DFT results

## TaS in I4₁md, tetragonal
r²SCAN results
lowest optical phonon frequency at Γ (imaginary shown as negative): 115.0 cm-1
ρab (phonon-limited, 300 K): 34.43 micro-ohm cm
phonon-limited resistivity along the c axis at 300 K: 77.66 micro-ohm cm
EPC constant λ: 1.015
electronic mean free path at T = 300 K: 2.878 nm

## MgHgSn2P4 in I-4, -1.6% uniaxial strain along [001]
HSE results
theoretical minimum direct band gap: 1.294 eV
E_strain: 1.077 meV per atom
uniaxial stress (+ tensile, − compressive): -0.841 GPa

## Y3Se2SF3 in R32
HLE16 results
CBM effective mass: 0.48 m_e

## Pb₃Sr₂BaSe₄S₂ in C2, monoclinic
GGA-PBEsol results
CBM effective mass: 0.23 m_e

## Pt2AgZn in P4/mmm, at 6 GPa
PET-OMat-S (machine-learned potential) results
volume: 15.0 Å3/atom

## Tl₄O₄Cl₂IBr in Fmm2, orthorhombic
rVV10 results
volume: 23.6 Å3/atom

## AuFe₄Zr in F-43m, cubic, -1% biaxial strain in the (001) plane
PBEsol+DMFT results
maximum PM-phase persistent d-shell moment: 1.565 μ_B
maximum short-time (τ = 0) d-shell moment: 2.262 μ_B
m*/m_band: 3.702

## BiZn₃I₃ in Pm, monoclinic
PET-OMAD-S (machine-learned potential) results
formation energy: -0.37 eV atom⁻¹

## Zr2VFe3 in R-3m, at 4 GPa
GGA-PBEsol results
volume: 13.7 Å3/atom

## ZnCu₂SiSe₂Te₂ in Fmm2, orthorhombic
r²SCAN results
remark: without LO-TO splitting
highest-frequency Γ mode without LO–TO splitting: 371 cm-1

## MoPt2-type Pt₂V
SG4 results
lowest optical phonon frequency at Γ (imaginary shown as negative): 112.5 cm-1

## NiPtCoMn in Pmmm, orthorhombic, -1.5% biaxial strain in the (001) plane
PBEsol+DMFT results
theoretical energy band gap: 0.00 eV

## InGaAl2N4 in P3m1
r²SCAN results
lowest optical phonon frequency at Γ (imaginary shown as negative): 85.14 cm-1
orientation-averaged phonon thermal conductivity at 300 K: 87.89 W/m-K
in-plane (⊥ c) lattice thermal conductivity at 300 K: 107.9 W/m-K
c-axis component of the lattice thermal conductivity tensor at 300 K: 47.80 W/m-K
average lattice thermal conductivity of the isotopically pure crystal at 300 K: 91.44 W/m-K

## delta-SnAu in P6₃/mmc, hexagonal
HSE12 results
remark: without LO-TO splitting
highest-frequency Γ mode without LO–TO splitting: 156 cm-1

## ZnY₂Sb₄ in P-4m2, tetragonal
GGA-PBEsol results
volume: 25.3 Å3/atom

## NiPtNb₂ in P4/mmm, tetragonal
DFT-LDA results
lowest optical phonon frequency at Γ (imaginary shown as negative): 119.8 cm-1

## Al₂GaScN₄ in Cmmm, orthorhombic, +2% biaxial strain in the (100) plane
HSE results
theoretical energy band gap: 3.48 eV

## Ga₈P₇As in F-43m, cubic
PET-MAD-S 1.6+D3(BJ) (machine-learned potential) results
volume: 20.2 Å3/atom

## CoFeCaSiP in Imm2, orthorhombic
OFR2 results
mean density of states in a window of roughly ±0.4 eV centred on EF: 0.478 states/eV per atom

## ZnMg₃Se₄ in Cmmm, orthorhombic
SevenNet-0 (machine-learned potential) results
volume: 20.6 Å3/atom

## Ba2AuAs in Fm-3m
HSE results
formation energy: -1.05 eV atom⁻¹

## WZr₂HfN₄ in P2/m, monoclinic
PET-OMat-S (machine-learned potential) results
G_Hill: 106.2 GPa
modulus of elasticity (Hill average): 282.1 GPa
VRH Poisson's ratio: 0.328
polycrystalline longitudinal sound velocity: 6.176 km/s
S-wave velocity of the polycrystalline material: 3.127 km/s
Debye temperature (elastic): 462.6 K

## Ag2Cu4AsPS8 in Pm
HSE results
mean interatomic distance between phosphorus and its 4 nearest neighbouring atoms: 2.068 Å
mean interatomic distance between arsenic and its 4 nearest neighbouring atoms: 2.196 Å

## Cu₄Cd in I4/m, tetragonal
GGA-PBEsol results
bulk modulus B: 139 GPa

## Bi₂SO₆ in C2/c, monoclinic
r²SCAN results
lowest optical phonon frequency at Γ (imaginary shown as negative): 63.95 cm-1
average ε∞: 4.841
zero-frequency electronic refractive index (directional average): 2.200

## OsLaGe₃ in I4mm, tetragonal
r²SCAN results
ρ: 9.007 g/cm³
average nearest-neighbor distance: 2.575 Å
unit-cell parameter a: 4.452 Å
unit cell dimension c: 10.18 Å
average Os-site bond length (5 nearest neighbors): 2.434 Å

## Li₂GeSe₃ in Imm2, orthorhombic
r2SCAN+SOC results
hole eff. mass (directional harmonic avg.): 0.970 m_e

## TiGeO₄ in I-4m2, tetragonal, -2.4% biaxial strain in the (001) plane
rigid-ion Morse (force field) results
volume: 10.7 Å3/atom

## LaCaCu2Ga2 in P-3m1
r²SCAN results
volume: 21.5 Å3/atom

## AlCuS₂ in P6₃/mmc, hexagonal, +2.4% uniaxial strain along [11-20]
vdW-DF-C09 results
volume: 18.8 Å3/atom
expt.: unstrained AlCuS2 (I-42d): volume = 18.38 Å³/atom (diffraction)

## rock-salt TaC in Fm-3m, +4.5% uniaxial strain along [110], other dimensions held
r²SCAN results
average nearest-neighbor distance: 2.231 Å
min. C–1NN distance: 2.231 Å
longest C bond length in the first coordination shell: 2.282 Å

## Mg3Sc2Ru in P4/mmm
GGA-PBEsol results
lowest optical phonon frequency at Γ (imaginary shown as negative): 97.14 cm-1